First-principles data

Within r2SCAN, Fr2K2OCl2 in I4/mmm is found to have a V/N of 34.3 Å^3/atom.
Within r2SCAN, tetragonal SnHgCu2Te4 in I-42m (+2.25% shear, axes [110] and [001]) is found to have a lowest optical phonon frequency at Γ (imaginary shown as negative) of 36.18 cm^-1.
In the lab, LuTaO4 (P2/c) shows a volume of 11.92 Å³/atom (diffraction). Within PET-MAD-S 1.6 (machine-learned potential), M-type LuTaO4 in C2/c is found to have a V/N of 11.8 Å^3/atom.
Within HSE06, tetragonal MoTa5Si2 in P-4m2 is found to have a computed E_g of 0.00 eV.
Within HSE06, Zn2CdAl2 in I4/mmm is found to have a computed E_g of 0.00 eV.
Within BEEF-vdW, monoclinic La3Rb3S3Te2Se in Cm is found to have a computed smallest valence-to-conduction band gap at the same k-point of 2.364 eV.
monoclinic ZrAl2N2 in C2/m was studied in r2SCAN+D3(BJ), where its DOS within ~0.4 eV of E_F equals 0.239 states/eV per atom.
Within MACE-MPA-0 (machine-learned potential), trigonal Ta3HfC2As2 in P3m1 is found to have a bulk modulus B_0 of 224 GPa.
cubic AgLaSrGe in F-43m was studied in r2SCAN-L, where its V/N equals 27.7 Å^3/atom.
CoMo3 in Immm (+1% uniaxial strain along [001]) was studied in r2SCAN, where its a equals 3.129 Å, its b equals 4.327 Å, its cell parameter along the c axis equals 8.711 Å, its D_calc equals 9.767 g/cc, its ⟨d_NN⟩ equals 2.654 Å and its shortest center-to-vertex distance in the Co coordination polyhedron equals 2.670 Å.
Within MGGAC, monoclinic Ca3Al2GaSi2NbO14 in C2 (remark: doubtful) is found to have an effective mass of electrons of 2.62 m0.
Within HSE06, In3Al2As3Sb2 in R3m (+3% biaxial strain in the (10-10) plane) is found to have a computed E_g of 0.00 eV.